crystal, space group, case, lab value, functional, mean atomic volume [Å³/atom]
orthorhombic Mn2Ni, No. 62, -, -, r²SCAN, 12.9
Al2HfTe5, P21/m, -, -, r²SCAN+rVV10, 33.1
orthorhombic CoBr2, No. 33, -, -, r²SCAN+rVV10, 28.1
orthorhombic ScGaN2, No. 31, -, -, r²SCAN, 11.5
cubic Rh2As, No. 225, -, -, r²SCAN, 15.4
monoclinic AuAlTeO6, No. 10, no spin, -, r²SCAN, 12.8
orthorhombic BaY3InSi2, No. 26, -, -, r²SCAN, 28.3
cubic Fr3ScF6, No. 225, -, -, r²SCAN, 23.4
monoclinic CsRuClO6, No. 5, -, -, r²SCAN, 19.4
FeO, P42/mmc, -, "FeO (R-3m): volume 10.05 Å³/atom (10 K, diffraction)", r²SCANh, 11.9
tetragonal V4SiAs4, No. 123, -, -, r²SCAN+rVV10, 16.4
Sc2Mg3Co3, P4/mmm, -, -, r²SCAN, 17.0